Computed values

Q: What does HSE06 give for O6 Se2 Sn1 (space group P21/c)?
A: The lattice parameter a is 4.852 Å, the lattice parameter b is 8.580 Å, the c lattice constant is 7.197 Å, the density ρ is 4.469 g cm⁻³, the nearest-neighbor distance averaged over all atoms is 1.732 Å and the lattice angle β of the conventional cell is 112.4 degrees.
In the lab, it shows a = 4.784, b = 8.529, c = 6.943 Å (single crystal, single-crystal X-ray diffraction, on the paper's own axes) and a density of 4.68 g/cm³ (β, monoclinic, single crystal, calculated from X-ray cell).

Task: estimate the SevenNet-l3i5 (machine-learned potential) result for Cd2 O4 Zr1 (space group Pbam).
Answer: lowest ω_opt(Γ) (< 0 if imaginary) 53.36 1/cm